First-principles data

Pd3Co5 [C2/m]; PET-OMat-S (machine-learned potential); K0 167 GPa
cubic BaZrO3 [Pm-3m], +2.25% uniaxial strain along [001]; PBEsol+SOC (remark: doubtful); hole eff. mass (directional harmonic avg.) 1.273 m_e
MoP [I4_1md]; DFT (PBEsol); K0 239 GPa; vs experiment: MoP (WC-type hexagonal, P-6m2): bulk modulus 213 GPa (powder, 300 K, high-pressure synchrotron XRD)
CuPtNb2 [P4/mmm]; DFT (PBE); lowest ω_opt(Γ) (< 0 if imaginary) 100.4 cm^-1
Fe6TiSi6 [Cmmm]; DFT (PBE) (remark: doubtful); ρ_calc 5.791 g/cm^3; ⟨dNN⟩ 2.417 Å; cell length a 4.857 Å; unit-cell parameter b 8.415 Å; c lattice constant 7.738 Å; average nearest-neighbor distance at the 20-coordinate Ti site 2.968 Å
ZrRuS4 [Cmmm], pressurized to 2.5 GPa; DFT (PBEsol); DOS near EF (about ±0.2 eV) 0.606 states/eV per atom
TiGeSi [F222]; DFT (PBEsol); DOS near EF (about ±0.2 eV) 0.361 states/eV per atom
Ni9Fe2Mn [Cmmm]; DFT (PBEsol); magnetization M 1.20 μB/atom
AlCuPt [F-43m]; DFT-LDA; cell volume per atom 15.0 Å³/atom
NbTiO4 [P-4m2]; RPBE; magnetization M 0.16 μB/atom
HfMoCN [P4/mmm]; DFT (PBEsol); K0 304 GPa
SbBN2 [C2/m], on the lattice of AlBN2; rev-vdW-DF2; ⟨dNN⟩ 1.616 Å; average nearest-neighbor distance at the 3-coordinate Sb site 2.048 Å
PtMgSr3O6 [R-3c], +1.6% [1-100] uniaxial strain; DFT-LDA; cell volume per atom 13.1 Å³/atom; vs experiment: unstrained PtMgSr3O6 (R-3c): volume 13.56 Å³/atom (293 K, diffraction)
PdYKO3 [Imm2]; DFT (PBE); calculated energy band gap 0.82 eV
Cd2SSe [P3m1], +1.5% [0001] uniaxial strain; HSE06 hybrid DFT; calculated energy band gap 1.74 eV
Sn2CaBaO6 [Imm2]; DFT (PBEsol); electron effective mass m* 0.33 m_e
CoIrMn2 [C2/m]; DFT (PBEsol) (remark: not the ground state); minimum first-shell coordination distance d_min of Mn 2.373 Å; maximum distance from Mn to its first-shell neighbors 2.647 Å
PbGe [I-4m2]; TPSS; DOS near EF (about ±0.2 eV) 0.542 states/eV per atom; mean carrier speed at the Fermi energy 11.40 10⁵ m/s
VMo3S8 [P-6m2]; PBE+D3(BJ); cell length a 3.148 Å; c lattice constant 23.86 Å; ρ_calc 4.828 g/cm^3; ⟨dNN⟩ 2.386 Å
Al3ScC3 [P6_3/mmc]; DFT (PBE) (remark: doubtful: the gap is so narrow that the bands may be crossed or inverted); calculated energy band gap 0.05 eV
Nb2TaV3C6 [P-6]; r2SCAN meta-GGA; DOS near EF (about ±0.4 eV) 0.464 states/eV per atom
Al2LuScO6 [P2_1/c]; DFT (PBEsol); formation energy -3.17 eV atom⁻¹
Hf5C2N3 [R-3m], (0001) plane strained biaxially by +2.4%; PW91; DOS near EF (about ±0.2 eV) 0.234 states/eV per atom
MgZnSeTe [P3m1]; r2SCAN meta-GGA; hole eff. mass (directional harmonic avg.) 0.442 m_e